Computed values

Task: estimate the DFT-r2SCAN result for PPdTi (P-62m) (remark: doubtful).
Answer: electron-phonon resistivity at 300 K 154.2 μΩ-cm

Q: What does DFT-PBEsol give for AlPdPt₂ (Fmmm)?
A: The V/N is 14.4 A^3/atom.

Q: What does PET-MAD-S 1.6 (machine-learned potential) give for Cu₂HgSSe₃Si (Cm)?
A: The E_form is -0.39 eV/atom.

Q: What does MACE-MPA-0 (machine-learned potential) give for BaIn₂O₄ (P2₁/m)?
A: The compression modulus is 90 GPa.

Q: What does DFT (LDA) give for Na2LiPSe4 (I-4)?
A: The E_form is -0.78 eV/atom.

Q: What does SevenNet-l3i5 (machine-learned potential) give for Al₂CoGa (Cmcm)?
A: The compression modulus is 98 GPa.

Q: What does DFT-PBEsol give for Mo₂PtRh (P4/mmm)?
A: The V/N is 14.6 A^3/atom.

Task: estimate the DFT-r2SCAN result for ClO₆PtRb (P312) (-1% uniaxial strain along [0001]) (remark: without LO-TO splitting).
Answer: top zone-centre optical mode 749 cm^-1

Q: What does DFT-r2SCAN give for Ni₂PdPtSi₂ (P3m1)?
A: The a-axis lattice constant is 3.842 angstrom, the c is 6.281 angstrom, the D_calc is 9.823 g cm⁻³ and the average nearest-neighbor distance is 2.310 angstrom.

Task: estimate the DFT-PBEsol result for MnSn4 (Fmmm).
Answer: compression modulus 59 GPa

Task: estimate the DFT-HSE06 result for LaO₆Sr₂Ta (R-3).
Answer: V/N 15.2 A^3/atom

Q: What does DFT (LDA) give for Fe₂O₇P₂ (C2/m)?
A: The largest atomic spin magnetic moment is 3.726 μ_B.

Q: What does DFT-HSE06 give for LiCuGa2Se2S2 (C2) (+1.2% biaxial strain in the (010) plane)?
A: The a-axis lattice constant is 7.934 angstrom, the b lattice parameter is 10.61 angstrom, the c is 5.596 angstrom, the D_calc is 4.236 g cm⁻³, the average nearest-neighbor distance is 2.353 angstrom and the shortest Ga nearest-neighbour distance is 2.305 angstrom.

Q: What does WC give for MoP₃ReTa (Cm)?
A: The average DOS within approximately ±0.2 eV of the Fermi level is 0.425 states/eV per atom.

Task: estimate the r2SCANh result for Ga₃InS₆ (R3).
Answer: calculated smallest direct gap 1.696 eV

Task: estimate the DFT-HSE06 result for Cd₄HgSeTe₄ (R3m).
Answer: E_form -0.56 eV/atom

Task: estimate the optB86b-vdW result for FeIr7 (Fm-3m) (remark: not the ground state).
Answer: V/N 14.1 A^3/atom

Q: What does DFT-HSE06 give for InV₂ (I4/mmm) (-3% biaxial strain in the (001) plane, other dimensions held)?
A: The calculated band-gap energy is 0.00 eV.

Q: What does SevenNet-l3i5 (machine-learned potential) give for SnCdSeTe (P4mm)?
A: The V/N is 28.9 A^3/atom.

Task: estimate the RS-DDH result for CuH₂K (C2/m) (+3% uniaxial strain along [001], other dimensions held).
Answer: calculated smallest direct gap 3.230 eV

Task: estimate the rVV10 result for CuGa₂SrZn (I-4m2) (on the lattice of SrAuZnGa2).
Answer: calculated band-gap energy 0.00 eV

Task: estimate the DFT-r2SCAN result for LuAgZn2 (Fm-3m).
Answer: E_form -0.26 eV/atom

Task: estimate the DFT-PBEsol result for Cl₂O₂W (Cmcm).
Answer: calculated smallest direct gap 2.481 eV
Experiment gives Cl2O2W (Cc) a band gap of 2.8 eV (UV-vis diffuse reflectance).

Task: estimate the DFT-r2SCAN result for SeTeZn₂ (P3m1).
Answer: D_calc 5.463 g cm⁻³, average nearest-neighbor distance 2.505 angstrom, a-axis lattice constant 4.161 angstrom, c 6.837 angstrom and average distance from the Zn site to its 4 nearest neighbors 2.555 angstrom